crystal & symmetry & system & theory & remark & result & expt. \\
\hline
TlGa5(OH)6F12 & P-1 & (001) surface & DFT (r2SCAN) & - & surface energy per unit area 0.66 J/m2 & - \\
tetragonal lanthanum zinc oxide (La$_4$Zn$_2$O) & I4/mmm, #139 & - & DFT (r2SCAN) & - & K$_0$ 58 GPa & - \\
tetragonal thallium tin sulfide (Tl$_4$SnS$_3$) & P4/ncc, #130 & - & DFT (r2SCAN) & - & mean atomic volume 28.6 A^3/atom & volume = 27.26 Å³/atom (diffraction) \\
K5H(CN2)2 & P4/ncc & - & hybrid DFT (HSE06) & - & calculated E$_g$ 5.28 eV & - \\
triclinic Al$_{15}$Sn$_8$SbO$_{32}$ & P1, #1 & (010)-oriented surface & DFT (r2SCAN) & - & surface energy per unit area 0.67 J/m2 & - \\
tetragonal lithium aluminum sulfide (LiAlS$_2$) & P$\bar{4}$m2, #115 & (001)-oriented surface & r2SCAN+rVV10 & may be polar & surface energy per unit area 1.56 J/m2 & - \\
monoclinic tin niobium oxide (Sn$_2$Nb$_2$O$_7$) & C2/m, #12 & - & DFT (r2SCAN) & - & magnetization M 0.00 Bohr magnetons per atom & - \\
rhombohedral lead cadmium sulfide (Pb$_5$Cd$_3$S$_8$) & R$\bar{3}$m, #166 & - & r2SCAN+rVV10 & - & mean atomic volume 23.8 A^3/atom & - \\
In7Ga8Al16IrO48 & P1 & (101) surface & DFT (r2SCAN) & - & surface energy per unit area 0.63 J/m2 & - \\
rhombohedral gallium titanium oxide (Ga$_2$Ti$_5$O$_3$) & R3m, #160 & (0001)-oriented surface & DFT (r2SCAN) & - & surface energy per unit area 0.24 J/m2 & - \\
cubic palladium zinc silicide (Pd$_4$Zn$_3$Si) & Im$\bar{3}$m, #229 & - & DFT (r2SCAN) & - & magnetization M 0.00 Bohr magnetons per atom & - \\
rhombohedral Re-Co compound Re$_3$Co & R$\bar{3}$m, #166 & - & DFT (r2SCAN) & - & magnetization M 0.14 Bohr magnetons per atom & - \\